We ran rVV10 on tetragonal tungsten tetrachloride oxide (WOCl₄) [I4, #79] (-0.5% biaxial strain in the (001) plane) and found that its frequency of the lowest Γ-point optical mode (negative values denote imaginary frequencies) is 86.76 cm^-1. When chalcostibite copper antimony disulphide is calculated with DFT-HSE06 (remark: without LO-TO splitting), the highest Γ-point phonon frequency is 349 cm^-1. In the lab, CuSbS2 (chalcostibite, Pnma) shows a highest zone-centre phonon of 335 cm⁻¹ (film, Raman). We ran DFT-HSE06 on PdAgO2 [Pmna] (remark: doubtful: a missing or small moment may come from starting with too little spin, or none) and found that its calculated band gap is 0.00 eV. We ran HSE03 on L12 ZrRh₃ (+3.6% biaxial strain in the (111) plane, other dimensions held) and found that its average DOS within approximately ±0.2 eV of the Fermi level is 0.667 states/eV per atom, its average Fermi velocity is 5.464 10⁵ m/s, its strain energy per atom is 61.21 meV/atom and its direction-averaged in-plane stress σ_ip (positive for tension) is 16.48 GPa. When monoclinic Ca₂Sn₃O₈ [C2/m, #12] (at 15 GPa) is calculated with DFT-HSE06, the calculated band gap is 4.85 eV. We ran rev-vdW-DF2 on LaPtBi2 [P4/nmm] and found that its ΔH_f is -0.72 eV atom⁻¹. When monoclinic CsK₃RbF₅ [Cm, #8] is calculated with r²SCAN50+SOC (remark: doubtful: it includes the strain energy of another functional's geometry), the mixing enthalpy with respect to C2/m CsRb₄F₅ and C2/m CsK₄F₅ is 2.285 meV/atom. When TaPt6Al [P4/mmm] is calculated with DFT-HSE06, the atomic volume is 15.1 Å3/atom.